Task: estimate the SevenNet-0 (machine-learned potential) result for Sr<sub>2</sub>RuNbO<sub>6</sub> in No. 12 (under uniaxial strain of -2% in the [010] direction).
Answer: atomic volume 12.9 A^3/atom

Task: estimate the PBE+D3(BJ) result for In<sub>3</sub>GaP<sub>4</sub> in No. 47 (pressurized to 3 GPa).
Answer: atomic volume 19.2 A^3/atom

Q: What does PET-MAD-S 1.6 (machine-learned potential) give for In<sub>2</sub>Ga<sub>3</sub>AlP<sub>6</sub> in No. 8?
A: The atomic volume is 22.1 A^3/atom.

Q: What does GGA-PBE give for HfZrO4 in P-4m2 (-1.5% biaxial strain in the (001) plane)?
A: The atomic volume is 11.1 A^3/atom.

Q: What does SevenNet-0 (machine-learned potential) give for In<sub>2</sub>TlScCl<sub>6</sub> in No. 225 (pressurized to 8 GPa)?
A: The atomic volume is 25.9 A^3/atom.

Q: What does GGA-PBEsol give for Mo<sub>2</sub>NbW<sub>2</sub>C<sub>5</sub> in No. 166 (pressurized to 10 GPa)?
A: The atomic volume is 10.1 A^3/atom.

Task: estimate the GGA-PBEsol result for β-LiAl in Fd-3m (+2% biaxial strain in the (111) plane).
Answer: atomic volume 16.3 A^3/atom

Task: estimate the WC result for FeNbO4 in Cmmm (no spin).
Answer: atomic volume 10.2 A^3/atom
Experimentally, FeNbO4 (P2/c) has a volume of 10.82 Å³/atom (diffraction).

Task: estimate the GFN1-xTB (tight binding) result for NiAs-type NbS in P63/mmc (remark: doubtful: it relaxed to a cell whose proportions differ from the given one's by over 8%).
Answer: atomic volume 16.4 A^3/atom
Measurements on NbS (P63/mmc) find a volume of 15.42 Å³/atom (diffraction).

Q: What does PET-OMat-S (machine-learned potential) give for RbGaO<sub>2</sub> in No. 227 (ε<sub>biax</sub> = -2% in the (001) plane)?
A: The atomic volume is 18.7 A^3/atom.

Task: estimate the GGA-PBE result for LaRu<sub>2</sub>Si<sub>2</sub> in No. 139.
Answer: atomic volume 18.0 A^3/atom

Task: estimate the GGA-PBEsol result for Ba<sub>2</sub>BiTaO<sub>6</sub> in No. 38 (relaxed from the Cm phase).
Answer: atomic volume 16.7 A^3/atom